Calculated properties

PBEsol predicts that the (110) surface of Au (space group Im-3m) (6.9 Å film) has an avg. NN distance r$_{NN}$ of 2.806 angstrom, a z$_{max}$ − z$_{min}$ of the slab's atomic positions of 4.581 angstrom and a shortest interatomic distance of 2.806 angstrom.

rev-vdW-DF2 gives PbBr$_{2}$ (space group #62) a conduction-band effective mass of 0.41 m0.

r2SCAN predicts that the point defect Al$_\text{Be}$ in NaBeSb (space group #194) (under -1.6% of biaxial strain in the (0001) plane, 1 in 8) (remark: doubtful) has a total spin moment per cell of 0.998 μ_B.

PBEsol predicts that the neutral point defect V$_\text{Zr}$ in ZrN (space group #194) (under +0.8% of biaxial strain in the (0001) plane, 36-atom cell) has an electronic density of states near the Fermi level (within about 0.4 eV) of 0.275 states/eV per atom.

PET-OMat-S (machine-learned potential) predicts that the neutral point defect V$_\text{Na}$ in NaAlGe (space group #129) (24-atom cell, from the pure elements) has an E$_{form}$ of 0.85 eV.

PBE gives the neutral point defect P$_\text{Ga}$ (next to 3 As and 1 P) in Ga$_{2}$Al$_{3}$P$_{3}$As$_{2}$ (space group #8) (30-atom cell) a theoretical largest spacing between adjacent energy levels near the Fermi level of 0.786 eV and a theoretical E$_{gap}$ (HOMO-LUMO) of 0.302 eV.

PBE predicts that gray tin (Sn) has a V/N of 36.8 Å³ per atom. In the lab, Sn (Fd-3m) shows a volume of 34.19 Å³/atom (diffraction).

PBEsol gives Al2NP (space group Pmn21) an enthalpy of formation of -0.79 eV/atom.